Computed values

Formula, Space group, Case, experimental value, Functional, Shear modulus [GPa], Young modulus [GPa]
NiCu3, Pm-3m, -, -, DFT (r2SCAN), 59, 159
B2 C1 Eu2 Os2, C2/m, -, -, DFT (r2SCAN), 48, 123
Hg1 Se2 Y3, Immm, -, -, DFT (r2SCAN), 40, 101
Li5NiMn2O8, C2/m, -, -, r2SCAN+U, 87, 213
Mg2Ni3Si Laves phase, -, -, -, DFT (r2SCAN), 83, 208
Bi3 O1 Sr5, I4/mcm, -, -, r2SCAN+rVV10, 26, 62
Bi1 Ga1 S3, P21/m, -, -, r2SCAN+rVV10, 10, 27
Nb1 Se4, P-1, -, -, r2SCAN+rVV10, 13, 32
cubic CsPbF3, Pm-3m, -, -, r2SCAN+rVV10, 19, 49
Pt2AlO6, Pnnm, -, -, DFT (r2SCAN), 93, 238
P3 Sb2 Te9, P21/c, -, -, r2SCAN+rVV10, 12, 29
Ni6 Sn1 Zn1, P-6m2, -, -, DFT (r2SCAN), 75, 198
orthorhombic perovskite CaCrO3, -, -, -, r2SCAN+U, 108, 274
ErCu4Ge2, P42/mnm, -, -, DFT (r2SCAN), 46, 122
Au1 Sb2, Pa-3, -, -, DFT (r2SCAN), 30, 79
Ga2 Ni2 Si1, P-3m1, -, -, DFT (r2SCAN), 82, 210
B2 TiCo, -, -, "shear modulus 54 GPa, Young's modulus 143 GPa", DFT (r2SCAN), 90, 227
Cu2CdSnTe4, I-42m, -, -, DFT (r2SCAN), 21, 54
Cl6 Cs2 Li1 Tb1, Fm-3m, -, -, DFT (r2SCAN), 12, 31
Cu1 Rb1 S3 Zr1, Cmcm, no spin, -, DFT (r2SCAN), 28.8, 70.8
La4 Sr1 Te5, I4/m, -, -, r2SCAN+rVV10, 26, 68
rock salt MgTe, -, -, -, DFT (r2SCAN), 34, 83
Pt1 Sr2 Zn3, Cm, -, -, DFT (r2SCAN), 14, 38
Ba5Bi2O2, Cc, -, -, r2SCAN+rVV10, 14, 37